Crystal, Symmetry, Case, measured, Functional, Result
MgBa2B2O6, R-3m, -, "a = 5.343, c = 16.52 Å (X-ray diffraction)", r²SCAN, unit-cell parameter a 5.352 Å; c 16.57 Å; crystallographic density D_x 5.050 g cm⁻³; mean distance to the closest neighbouring atom 1.698 Å
InPt2Mg3, P4/mmm, -, -, r2SCAN+SOC, DOS within ~0.2 eV of E_F 0.257 states/eV per atom
Rb2NaAgTiS4, C222, -, -, LAK, calculated band gap E_g 2.18 eV
VGaO4, I-4, -, -, TASK, average electron effective mass 2.92 m₀
Sc3CoAl3Sn2, P-62m, on the lattice of Sc3CoAl3Ge2, -, HSE12s, DOS within ~0.2 eV of E_F 0.205 states/eV per atom
GaAlY4Si4, C2/m, -, -, r2SCAN+D3(BJ), ΔH_f -0.81 eV per atom
Cs2PbCl2At2, I4/mmm, at 3 GPa, -, HSE, calculated band gap E_g 2.78 eV
Mg2Ba4Sb3As, Cm, -, -, r²SCAN, mean radius of the first coordination shell around the barium site 3.551 Å